DFT results

We ran r2SCAN+rVV10 on BiSbTe (space group P3m1) and found that its V/N is 33.4 Å³/atom.
We ran r2SCAN+rVV10 on TiP2Se2S4 (space group Fdd2) and found that its ΔH_f is -0.62 eV/atom.
We ran r2SCAN+rVV10 on GaBa3S4Br (space group #140) and found that its V/N is 27.3 Å³/atom. As measured, GaBa3S4Br (Pnma) has a volume of 27.56 Å³/atom (153 K, diffraction).
When LiSi2P3 (space group #44) is calculated with DFT (LDA), the TDDFT absorption depth at 30.4 nm is 242.1 nm, the TDDFT absorption depth at 58.4 nm is 43.9 nm, the TD-DFT reflectivity R at λ = 30.4 nm is 0.16 %, the TD-DFT reflectivity R at λ = 58.4 nm is 6.6 % and the absorption length ratio L_abs(30.4 nm)/L_abs(58.4 nm) is 5.5.
When PbCs2Cl6 (space group #225) is calculated with DFT-HSE06, the calculated smallest valence-to-conduction band separation at the same k-point is 2.44 eV.
We ran r2SCAN+rVV10 on BiCl2F (space group #11) and found that its lowest zone-centre optical mode frequency is 13 cm^-1, its maximum phonon frequency ω_max at Γ (with NAC) is 378 cm^-1 and its mean polar phonon frequency is 39 cm^-1.
We ran r2SCAN+rVV10 on SrS4O13 (space group #1) and found that its volumetric mass density is 2.75 g/cm³, its ΔE vs. competing phases is 37 meV atom⁻¹ and its crystal binding energy relative to isolated atoms is 4.46 eV/atom.
When CsTaO2F2 (space group P-62m) is calculated with DD-RSH-CAM with spin-orbit coupling, the calculated electronic band gap is 7.01 eV.
We ran r2SCAN+rVV10 on AuRb (space group #225) and found that its volumetric mass density is 5.85 g/cm³, its ΔE vs. competing phases is 111 meV atom⁻¹ and its crystal binding energy relative to isolated atoms is 2.47 eV/atom. In experiments on AuRb (CsCl type, Pm-3m), the density is 6.78 g/cm³.
When PtSnS (space group Pmn21) is calculated with r2SCANh, the calculated smallest valence-to-conduction band separation at the same k-point is 1.43 eV and the volumetric mass density is 9.58 g/cm³. When PtSnS (orthorhombic) is measured, the density is 10.06 g/cm³ (X-ray density).
When CaSrGe (space group #62) is calculated with DFT-r2SCAN, the V/N is 30.5 Å³/atom. When it is measured, the volume is 30.77 Å³/atom (diffraction).
When NaFr2AsI6 (space group #225) is calculated with r2SCAN+rVV10, the total magnetic moment per atom is 0.00 μB/atom.
We ran DFT-HSE06 on Ba2GaGeN (space group P21/m) and found that its ΔH_f is -0.64 eV/atom.
We ran HSE06 with spin-orbit coupling on Pt4HgS5 (space group #13) and found that its difference between the direct and fundamental band gaps (HSE06+SOC) is 0.12 eV and its HSE06 band gap reduction due to spin-orbit coupling is 0.09 eV.
We ran DFT-HSE06 on LiLaOI2 (space group P4/nmm) and found that its calculated smallest valence-to-conduction band separation at the same k-point is 4.84 eV.
When ZrTiO4 (space group P2/c) is calculated with DFT-r2SCAN, the ε_inf is 5.66, the lowest zone-centre optical mode frequency is 140 cm^-1, the maximum phonon frequency ω_max at Γ (with NAC) is 830 cm^-1 and the mean polar phonon frequency is 230 cm^-1.
When BeRu2Nb (space group #225) is calculated with DFT-PBE, the ΔH_f is -0.28 eV/atom.
When ordered SnSe0.5S0.5 (space group #123) is calculated with r2SCAN+rVV10, the V/N is 25.5 Å³/atom.
When TlAs (space group R-3m) is calculated with DFT-r2SCAN, the V/N is 26.8 Å³/atom.
When RuCaSi (space group #129) is calculated with DFT-r2SCAN, the ΔH_f is -0.72 eV/atom.
We ran DFT-r2SCAN on TaUFrO6 (space group #74) (spin polarization neglected) and found that its modulus of elasticity in shear is 61.9 GPa and its Young's modulus (Y) is 154 GPa.
We ran DFT-PBEsol on LiAu3 (space group Pm-3m) and found that its electrical resistivity of a square nanowire 8 nm wide at 300 K is 25.0 μΩ·cm.
We ran HSE06+D3 on C2N4S2 (space group #12) and found that its calculated electronic band gap is 3.04 eV.
When Ga2MgI8 (space group #12) is calculated with r2SCAN+rVV10, the volumetric mass density is 4.54 g/cm³, the ΔE vs. competing phases is 6 meV atom⁻¹ and the crystal binding energy relative to isolated atoms is 2.50 eV/atom.
When Al3ZnLi4 (space group #115) is calculated with DFT-r2SCAN, the lowest intraband plasma frequency over all polarization directions is 5.45 eV, the ω_p (maximum over directions) is 5.56 eV, the root mean square Fermi velocity is 10.28 10⁵ m/s, the resistivity–mean free path product is 17.3 10⁻¹⁶ Ω m², the resistivity–mean free path product along the most favorable axis is 16.8 10⁻¹⁶ Ω m² and the ρ × λ (worst-case axis) is 18.5 10⁻¹⁶ Ω m².
When scheelite-type ZrGeO4 is calculated with r2SCAN, of the electrons alone, at long wavelengths, the refraction index is 2.129 and the linear birefringence is 0.057.
When Cd2LaNaO4 (space group #15) (pH: 7) is calculated with a Pourbaix diagram (r2SCAN, with tabulated energies of ions and oxides), the aqueous decomposition free energy ΔG_pbx at 1.23 V and pH 7 is 0.47 eV/atom, the dissolved plus gaseous atom fraction on an O- and H-free basis (pH = 7, E = 1.23 V) is 100 % and the volume ratio of oxygen-containing solid products to the parent phase at pH 7 and 1.23 V is 0.0.
When InPbIBr2 (space group #2) is calculated with BEEF-vdW, the volumetric mass density is 4.56 g/cm³.
We ran DFT-r2SCAN on kappa-Na2Si2O5 and found that its maximum directional lattice thermal conductivity at 300 K from the Boltzmann transport equation with r2SCAN is 4.58 W/m-K, its MFP below which phonons contribute 50% of κ_lat at 300 K (r²SCAN, BTE) is 13.6 nm, its mean κ_lat at 300 K with no phonon–isotope scattering (r2SCAN phonon BTE) is 3.14 W/m-K and its four-phonon scattering fraction for heat-carrying modes at 300 K from the Boltzmann transport equation with r2SCAN is 13 %.
We ran PBEsol, from the optical spectrum on CdMgAs (space group #216) (wavelength: 800, thickness: 10) and found that its free-carrier plasma frequency ω_p is 5.85 eV.
We ran DFT-r2SCAN on ordered Hf0.5Ti0.5O2 (space group #13) and found that its compression modulus is 166 GPa. Experimentally, Hf0.5Ti0.5O2 (columbite-type (alpha-PbO2), disordered cations, Pbcn) has a bulk modulus of 147 GPa (ceramic, 300 K, high-pressure x-ray diffraction).
When Li3AsI (space group #194) is calculated with r2SCAN+rVV10, the width of the transparency window above the lowest plasmon is 0.43 eV, the width of the photon-energy range with indefinite permittivity is 1.81 eV, the metric chroma (C*) is 24, the lightness index L* is 53, the color coordinate a* is 22 and the b* component in CIE L*a*b* color space is 8.